Simulation summary

According to rev-vdW-DF2, NbTiN2 (P4/mmm) (+1% biaxial strain in the (100) plane) has a volume of 10.4 Å³ per atom.
In experiments on unstrained PbO (P4/nmm), the volume is 19.84 Å³/atom (diffraction). At the DFT-LDA level, PbO (Pmn2_1, no. 31) (+1.6% biaxial strain in the (010) plane) (remark: doubtful) shows a volume of 18.0 Å³ per atom.
According to DFT-LDA, AgS (C2/c, no. 15) (-0.8% biaxial strain in the (001) plane) has a volume of 18.0 Å³ per atom.
According to SevenNet-0 (machine-learned potential), Ga3As2Sb (I-4m2, no. 119) has a volume of 25.7 Å³ per atom.
At the PBE+D3(BJ) level, ordered W0.5Mo0.5S2 (Pm, no. 6) (+2.25% biaxial strain in the (001) plane) shows a volume of 17.9 Å³ per atom.
In the lab, unstrained Ag (Fm-3m) shows a volume of 17.06 Å³/atom (diffraction). According to MACE-MPA-0 (machine-learned potential), Ag (-1.5% uniaxial strain along [110]) has a volume of 17.9 Å³ per atom.
At the rigid-ion Morse (force field) level, BaSrTi2O6 (Cm, no. 8) (remark: doubtful) shows a volume of 12.4 Å³ per atom.
As measured, unstrained AgBr (Fm-3m) has a volume of 24.04 Å³/atom (diffraction). At the SevenNet-0 (machine-learned potential) level, B3 AgBr (+1.5% biaxial strain in the (001) plane) shows a volume of 31.6 Å³ per atom.